Computed values

cubic yttria, neutral missing Y atom (v$_{\mathrm{Y}}$) (site 2 of 2), supercell of 40 atoms
functional: r²SCAN+D3(BJ)
net spin magnetization integrated over the cell: 3 μB
maximum atom-resolved spin moment: 0.377 μB

monoclinic In$_6$Se$_5$S (Cm, No. 8), free-standing 2D crystal, thickness 1 layer
functional: PBE+D3(BJ)
theoretical E$_{gap}$: 1.70 eV

rock-salt lithium chloride, (0 0 1) surface plane, 7.7 Å thick layer
functional: GGA-PBEsol
surface energy per unit area: 0.18 J/m²

4H-tin(IV) sulfide, free-standing 2D crystal, 2 monolayers
functional: r²SCAN
conduction band minimum below the vacuum level: 5.28 eV
experiment: SnS2 (P-3m1): electron affinity 4.2 eV

beta-silicon nitride, (0001) surface plane, 4.4 Å thick layer
functional: GGA-PBEsol
valence band maximum below the vacuum level: 5.88 eV

monoclinic barium tungstate (BaWO$_4$) (C2/c, No. 15), N replacing O (N$_{\mathrm{O}}$), 1/16 substitution
functional: r²SCAN
net spin magnetization integrated over the cell: 1 μB

hexagonal Mo$_3$RbTe$_3$ (P6$_3$/m, No. 176), (0001) surface plane, 4.6 Å thick layer
functional: GGA-PBE
conduction band minimum below the vacuum level: 4.28 eV

trigonal ZrSSe (P3m1, No. 156), neutral missing S atom (v$_{\mathrm{S}}$), supercell of 27 atoms
functional: r²SCAN+D3(BJ)
remark: doubtful
net spin magnetization integrated over the cell: 0.380 μB
maximum atom-resolved spin moment: 0.042 μB

zinc-blende ZnS (F$\bar{4}$3m, No. 216), (1 1 0) surface plane, 9.5 Å thick layer
functional: Stillinger-Weber (force field)
surface energy per unit area: 1.19 J/m²

In₂AlGaN₄ (Pm, no. 6)
functional: HSE06@PBE
theoretical widest gap in the density of states around E$_F$: 2.133 eV
theoretical E$_{LUMO}$ − E$_{HOMO}$: 2.133 eV

baddeleyite-type hafnia, (0 0 1) surface plane, 10.5 Å thick layer
functional: HSE06@PBE
conduction band minimum below the vacuum level: 2.35 eV
experiment: HfO2 (phase not stated): electron affinity 2.7 eV

orthorhombic V$_3$TiO$_8$ (Immm, No. 71)
functional: GGA-PBEsol
DOS within ~0.4 eV of E$_F$: 0.480 states/eV per atom
spin polarization near E$_F$: 88.16 %
maximum atom-resolved spin moment: 1.001 μB

MgAl2 (Cmcm), neutral Al vacancy (next to 8 Al and 4 Mg), 36-atom cell, Al-rich
functional: GGA-PBE
energy of formation: 0.68 eV

tetragonal AlBAs$_2$ (P$\bar{4}$m2, No. 115)
functional: PBE0@PBE
theoretical E$_{gap}$: 2.01 eV

LiAgTa2O6 (R3), Mo substituting for Ta (site 1 of 2), 1 in 8
functional: GGA-PBEsol
lattice parameter along the a axis: 5.336 Å
c: 13.83 Å
avg. dopant–NN distance (6 neighbors): 1.952 Å
relative change in mean atomic volume: -0.445 %

α-gallium(III) oxide, (0001) surface plane, 9.0 Å thick layer
functional: r²SCAN
theoretical lowest direct band-gap energy E$_{dir}$: 3.548 eV
experiment: bulk Ga2O3 (α (corundum), R-3c): smallest direct gap 5.3 eV

orthorhombic NiRu$_5$ (Pmn2$_1$, No. 31), (1 0 0) surface plane, 4.1 Å thick layer
functional: GGA-PBE
DOS within ~0.2 eV of E$_F$: 1.619 states/eV per atom

WMoS2Se2 (Cm)
functional: GLLB-SC
direction-averaged hole mass m$_h$ (harmonic mean): 0.899 m_e

orthorhombic CSi$_2$ (Imm2, No. 44)
functional: PET-OMat-S (machine-learned potential)
average volume per atom: 13.1 Å3/atom

monoclinic InSc$_4$YN$_6$ (C2/m, No. 12), Zr replacing Sc (Zr$_{\mathrm{Sc}}$) (site 2 of 2), 1/12 substitution
functional: GGA-PBEsol
substitutional energy: 0.01 eV

tetragonal Li$_2$Ca (I4/mmm, No. 139), (1 0 0) surface plane, 13.3 Å thick layer
functional: GGA-PBEsol
average nearest-neighbour interatomic distance: 3.165 Å
extent of the slab's atomic coordinates along the surface normal: 11.72 Å
shortest interatomic contact: 2.997 Å

wurtzite indium(III) nitride, (10$\bar{1}$0) surface plane, 12.2 Å thick layer
functional: r²SCAN
valence band maximum below the vacuum level: 5.22 eV

alpha-PtTi, (0 0 1) surface plane, 14.5 Å thick layer
functional: GGA-PBE
work function: 3.44 eV

trigonal magnesium germanium nitride (MgGeN$_2$) (P3m1, No. 156)
functional: HSE
theoretical E$_{gap}$: 1.36 eV
experiment: MgGeN2 (Pna21): band gap 4.28 eV (film, optical transmittance)

trigonal NiFeMn (P3m1, No. 156)
functional: MACE-MPA-0 (machine-learned potential)
average volume per atom: 11.1 Å3/atom

monoclinic Zn$_6$CdO$_7$ (C2/m, No. 12), neutral missing O atom (v$_{\mathrm{O}}$) (site 2 of 4), supercell of 42 atoms
functional: vdW-DF-cx
theoretical widest gap in the density of states around E$_F$: 0.929 eV
theoretical E$_{LUMO}$ − E$_{HOMO}$: 0.929 eV

ScInO3 (R32), neutral In vacancy, 40-atom cell
functional: r²SCAN+rVV10
net spin magnetization integrated over the cell: 3 μB
maximum atom-resolved spin moment: 0.641 μB

trigonal ZrHf$_3$Se$_8$ (P$\bar{3}$m1, No. 164), neutral missing Hf atom (v$_{\mathrm{Hf}}$) (site 1 of 2), 36-atom supercell, referenced to the pure elements
functional: PBE+D3(BJ)
energy of formation: 7.25 eV

CuPt-ordered GaAlAs$_2$, (11$\bar{2}$0) surface plane, 6.0 Å thick layer
functional: GGA-PBEsol
conduction band minimum below the vacuum level: 5.01 eV

tetragonal Cu$_2$Cd (I4/mmm, No. 139)
functional: GGA-PBE
lattice parameter along the a axis: 3.076 Å
c: 9.431 Å
theoretical density: 8.915 g cm⁻³
average nearest-neighbour interatomic distance: 2.601 Å
shortest interatomic contact: 2.512 Å
experiment: Cu2Cd (P63/mmc): density 9.01 g/cm³

monoclinic Ge$_2$Si$_3$ (Cm, No. 8), neutral missing Ge atom (v$_{\mathrm{Ge}}$) (next to 4 Ge), supercell size: 30 atoms, chemical potential limit: Si-rich
functional: GGA-PBEsol
energy of formation: 2.70 eV

alpha-HAlO$_2$, (1 1 0) surface plane, 4.1 Å thick layer
functional: GGA-PBE
valence band maximum below the vacuum level: 6.59 eV